Nb5Se4 [I4/m] by DFT (r2SCAN) => lattice parameter a 9.945 angstrom, c-axis length 3.448 angstrom, mass per unit volume 7.600 g/cm^3, mean nearest-neighbour distance 2.639 angstrom, smallest first-neighbour distance of selenium 2.612 angstrom, longest center-to-vertex distance in the Se coordination polyhedron 2.853 angstrom [experiment: a = 9.852 Å (298 K, powder X-ray diffraction)]
CsKInBi [R3m, #160] by DFT (r2SCAN) (remark: without LO-TO splitting) => highest optical phonon frequency at Γ 147 cm^-1
Ruddlesden-Popper Sr2SnO4 [I4/mmm], at 3 GPa by hybrid DFT (HSE06) => computed Eg (direct) 5.139 eV, median of the optical transition energies 11.16 eV [experiment: Sr2SnO4 (Cmce) at ambient pressure: optical gap = 4.6 eV (roughly, at an unstated temperature, by optical absorption)]
Sc2Al3BN6 [R3], +2% biaxial strain in the (0001) plane by DFT (r2SCAN) => cell volume per atom 11 Å3/atom
ZrPdSi [P6_3mc, #186] by PET-OMat-S (machine-learned potential) => Debye temperature ΘD from the average sound velocity 382.3 K
Sr2VInAl2S8 [P-42m, #111] by MS0 (remark: doubtful: it includes the strain energy of another functional's geometry) => formation enthalpy -1.5 eV atom⁻¹
CaIrInSn [Cmc2_1, #36], P = 2 GPa by optB88-vdW => DOS within ~0.2 eV of EF 0.455 states/eV per atom
Si4H8N2S2 [C2/c] by DFT (LDA) => electron effective mass 0.90 m_e
FeCo2Rh [I-4m2] by DFT-PBEsol => DOS within ~0.2 eV of EF 1.556 states/eV per atom, ⟨vF⟩ 2.289 10⁵ m/s, near-EF spin polarization -1.10 %, largest on-site spin moment 2.515 Bohr magnetons
CoCu5Pd3 [Imm2] by PBEsol+DMFT => computed energy band gap 0.0 eV
AuPd2In2 [I4mm, #107] by PET-OMat-S (machine-learned potential) => cell volume per atom 19 Å3/atom
Hf3TaMn4 [P4/mmm] by DFT-PBEsol (remark: doubtful) => net magnetic moment μ 0.1 μB per atom
SrHOI [C2/m, #12] by DFT-PBEsol => computed Eg (direct) 3.856 eV
TaPd5Si [P4/mmm, #123] by DFT-PBEsol => DOS within ~0.2 eV of EF 0.726 states/eV per atom, Voigt–Reuss–Hill shear modulus 59.94 GPa, Young's modulus E in the Hill approximation 164.2 GPa, C11 268.3 GPa, C12 201.2 GPa, C13 164.2 GPa
Ge2Cd2S3Te [Cm] by DFT-PBEsol => avg. NN distance at the Cd site (6 neighbors) 2.818 angstrom
Ga4Al3P6As [R3m, #160], +1% (10-10) biaxial strain, out-of-plane dimension fixed by DFT-PBEsol => directional harmonic mean hole mass ⟨1/mh*⟩⁻¹ 0.316 m_e, E_strained − E_unstrained 2.394 meV atom⁻¹, half-trace of the in-plane stress tensor (compression negative) 1.949 GPa
Ga3AlN2As2 [Pm, #6], biaxially strained by +2% in the (001) plane by DFT (r2SCAN) => longest center-to-vertex distance in the As coordination polyhedron 2.450 angstrom, perpendicular strain ε⊥ along the (001) normal -0.986 %
V2Ru3Ir3 [R-3m, #166], under +3.6% shear between [0001] and [11-20] by PBEsol+SOC => DOS within ~0.2 eV of EF 0.784 states/eV per atom
Bi4As3Se [Pm, #6] by DFT (LDA) => cell volume per atom 27 Å3/atom
NaAlSiO4 [I-4] by hybrid DFT (HSE06) (remark: doubtful) => directional harmonic mean hole mass ⟨1/mh*⟩⁻¹ 8.892 m_e
Li2CdGeSe2Te2 [Fmm2, #42] by OFR2 => computed Eg (direct) 0.751 eV
MgFeIr2 [Fm-3m] by SOGGA (remark: without LO-TO splitting) => highest optical phonon frequency at Γ 368 cm^-1
Hf3Ga3Al2 [Pmmm, #47], same cell size and shape as Ti3Ga3Al2 by DFT-PBEsol => DOS within ~0.2 eV of EF 0.414 states/eV per atom, Voigt–Reuss–Hill shear modulus 100.6 GPa, Young's modulus E in the Hill approximation 255.3 GPa, isotropic Poisson ratio (VRH) 0.269, aggregate compressional wave velocity VP 5.426 km/s, polycrystalline transverse sound velocity 3.050 km/s
RePt3S8 [C2/m] by rVV10 => formation enthalpy -0.4 eV atom⁻¹
TaRh2B4 [Immm] by HSE12 => cell volume per atom 9 Å3/atom
ScNi3Ga2 [P63/mmc] by DFT-PBEsol => C33 210.7 GPa, C44 65.06 GPa, isotropic Poisson ratio (VRH) 0.298, aggregate compressional wave velocity VP 5.669 km/s, polycrystalline transverse sound velocity 3.039 km/s, Debye temperature ΘD from the average sound velocity 427.5 K
MnTe5 [Cmmm, #65] by rMS-RPBEl (remark: not the ground state; doubtful: it includes the strain energy of another functional's geometry) => formation enthalpy -0.1 eV atom⁻¹
C3H6N6O5 [P21/c] by HSE06+D3(BJ) (remark: doubtful) => directional harmonic mean hole mass ⟨1/mh*⟩⁻¹ 5.958 m_e
Sc6S2OSe6 [Imm2, #44], biaxially strained by -2.4% in the (001) plane by hybrid DFT (HSE06) => computed Eg (direct) 3.342 eV, E_strained − E_unstrained 2.896 meV atom⁻¹, half-trace of the in-plane stress tensor (compression negative) -0.685 GPa
Ag5Cu3 [P2/m] by DFT-PBEsol => minimum optical phonon frequency ω_min at the Γ point (imaginary modes negative) 57.01 cm^-1
ZrWCoSi2 [I-4m2, #119] by MACE-MPA-0 (machine-learned potential) => cell volume per atom 15 Å3/atom
MgGa2SiN4 [Pmm2] by hybrid DFT (HSE06) => computed energy band gap 2.9 eV